Formula; Space group; Case; expt.; Functional; Mean atomic volume [Å³/atom]
In2Se; C2/m; -2.4% biaxial strain in the (100) plane; -; PET-OMAD-S (machine-learned potential); 27
HfCoGa2; Cmcm; -; HfCoGa2 (I4mm): volume = 15.17 Å³/atom (diffraction); DFT (r2SCAN); 15
Ga2Te5; I4/m; +1% uniaxial strain along [100]; -; DFT (PBEsol); 30
CoNiSi2; Pmc21; -0.5% biaxial strain in the (001) plane; -; PET-OMat-S (machine-learned potential); 12
Cd3Zn2Te4Se; Cm; -; -; hybrid DFT (HSE06); 31
Co6Al; R-3; -; -; DFT (PBEsol); 11
AuAgBr5; C2/m; -1.6% biaxial strain in the (100) plane; -; rev-vdW-DF2; 31
Pd5Ag; C2/m; +2% biaxial strain in the (001) plane; -; DFT (PBEsol); 15
In2VF6; C2/m; spins alternating (010) planes; -; DFT (PBEsol); 16
KHgBr3; Pm-3m; -; -; hybrid DFT (HSE06); 34
SrCaSnPbTe4; P2/m; +1% uniaxial strain along [010]; -; hybrid DFT (HSE06); 35
Ge4SnSTe2Se2; C2/m; -; -; DFT (r2SCAN); 25